2H delafossite AgAlO2: calculated and measured properties

### Volume
| source | value | notes |
|---|---|---|
| PBEsol+SOC | 10.95 Å³/atom | calculated |
| DFT-LDA | 10.65 Å³/atom | calculated |
| LAK | 11.38 Å³/atom | calculated |
| HSE06 hybrid DFT | 11.03 Å³/atom | calculated |
| AM05 | 10.97 Å³/atom | calculated |
| PET-MAD-S 1.6 (machine-learned potential) | 11.02 Å³/atom | calculated |
| MS2 | 11.04 Å³/atom | calculated |
| GAM | 11.71 Å³/atom | calculated |
| GGA-PBEsol | 10.96 Å³/atom | calculated |
| r2SCAN meta-GGA | 11 Å³/atom | calculated |
| GGA-PBE | 11.38 Å³/atom | calculated |
| SevenNet-0 (machine-learned potential) | 11.41 Å³/atom | calculated |
| PET-OMat-S+D3(BJ) (machine-learned potential) | 11.05 Å³/atom | calculated |
| AFQMC on the volume (with the RPA's size correction) | 11.12 Å³/atom | calculated |
| lab | 11.09 Å³/atom | diffraction |

### Lattice constant c
| source | value | notes |
|---|---|---|
| HSE06 hybrid DFT | 12.22 Å | calculated |
| GGA-PBE | 12.35 Å | calculated |
| r2SCAN meta-GGA | 12.25 Å | calculated |
| GGA-PBEsol | 12.18 Å | calculated |
| lab | 12.219 Å | diffraction |

### Lattice constant a
| source | value | notes |
|---|---|---|
| HSE06 hybrid DFT | 2.889 Å | calculated |
| GGA-PBEsol | 2.882 Å | calculated |
| r2SCAN meta-GGA | 2.879 Å | calculated |
| GGA-PBE | 2.917 Å | calculated |
| lab | 2.896 Å | diffraction |